First-principles data

| compound | space group | system | experiment | theory | remark | result |
|---|---|---|---|---|---|---|
| BaAg2O4 | P42/mmc | - | - | r2SCAN+rVV10 | - | volume 18.1 Å³/atom |
| lanthanum chromium selenide LaCrSe₃ | Pnma | - | - | HSE06 | - | calculated least direct gap 0.60 eV |
| SrAgP | P63/mmc | start: r²SCAN | - | GW (G₀W₀@r2SCAN) | - | calculated band gap 0.89 eV |
| rubidium barium niobium oxide RbBa₂Nb₃O₁₀ | P1 | - | - | HSE06 | - | volume 14.6 Å³/atom |
| LiHB₂O₄ | P1 | - | - | r2SCANh | - | calculated least direct gap 7.42 eV; density 2.16 g/cm³; energy above competing phases 60 meV/atom |
| TlLuF4 | I4/mcm | - | - | r²SCAN | - | energy above competing phases 57 meV/atom |
| Li5SrO2N | P63/mmc | - | - | r²SCAN | - | volume 10.4 Å³/atom |
| HfBr₂Cl | Amm2 | - | - | HSEsol | - | calculated band gap 0.81 eV |
| zirconium osmium boride ZrOsB | P-62m | - | - | r²SCAN | - | volume 13.4 Å³/atom |
| TaO₂Cl₂ | C2/c | - | - | r2SCAN+rVV10 | - | calculated band gap 1.47 eV |
| radium molybdenum oxide Ra₃MoO₆ | P-1 | - | - | r²SCAN | - | magnetic moment 0.00 μB/atom |
| Rb3BiF6 | R3 | - | - | r²SCAN | - | calculated gap's slope with the logarithm of the volume -0.04 eV; gap's slope with pressure 2.0 meV per GPa; calculated least direct gap's slope with the logarithm of the volume 0.03 eV |
| titanium chromium hydride TiCr₂H₄ | I4/mmm | - | - | r²SCAN | - | volume 7.9 Å³/atom |
| manganese iron boride MnFeB | Fmmm | no spin | - | r²SCAN | - | density 7.97 g/cm³; cohesive energy 4.69 eV/atom; states at Fermi level 0.78 per eV per atom |
| AcSiO₂N | Cmc2₁ | - | - | HSE06 | - | magnetic moment 0.00 μB/atom |
| hexagonal tungstia | P6/mmm | - | volume 14.99 Å³/atom (diffraction) | r²SCAN | - | volume 14.9 Å³/atom |
| RhIr2B3 | P63/mmc | - | - | r²SCAN | - | density 13.92 g/cm³; energy above competing phases 19 meV/atom; cohesive energy 6.68 eV/atom; states at Fermi level 0.13 per eV per atom |
| Na₅VO₄F₂ | P2₁/c | - | - | r²SCAN | - | electronic permittivity by r2SCAN 2.28 |
| TiMoBr₂Cl₄ | P2/c | - | - | r2SCAN+U+rVV10 | - | magnetic moment 0.00 μB/atom |
| sodium thallium rhenium oxide NaTlRe₂O₈ | I-4 | - | - | r²SCAN | - | magnetic moment 0.00 μB/atom |
| La-Pt-Al compound LaPtAl | P2₁/c | - | - | r²SCAN | - | volume 22.4 Å³/atom |
| sodium zinc phosphide NaZnP | P2₁3 | - | - | HSEsol | - | formation energy -0.41 eV/atom |
| Ba₂SiTe₄ | P2₁/m | - | - | PBE | - | volume 38.5 Å³/atom |
| terbium nickel antimonide TbNiSb₂ | P4/nmm | - | - | r²SCAN | - | density 8.59 g/cm³; energy above competing phases 61 meV/atom; states at Fermi level 0.57 per eV per atom |
| Mn-Fe-Co compound MnFe₂Co₃ | Cmmm | - | - | r²SCAN | - | volume 11.5 Å³/atom |
| K₂BaPo₂ | P-3m1 | - | - | r²SCAN | - | magnetic moment 0.00 μB/atom |
| 2H-strontium nickelate | - | - | - | r2SCAN+rVV10 | - | calculated band gap 1.65 eV |
| chalcopyrite LiInTe2 | I-42d | - | band gap 1.46 eV (chalcopyrite) | HSEsol | - | calculated band gap 2.30 eV |
| zinc palladium fluoride ZnPdF₆ | P2₁/c | - | - | r2SCAN+rVV10 | - | bulk modulus 38 GPa |
| FeCrO₂(OH)₂ | P2₁/c | - | - | r²SCAN | - | calculated least direct gap 1.03 eV |
| RuIr3 | I4/mmm | - | - | r²SCAN | - | calculated band gap 0.00 eV |
| PrFeB4 | Cmmm | - | - | PBE | 4f levels left out | calculated band gap 0.00 eV |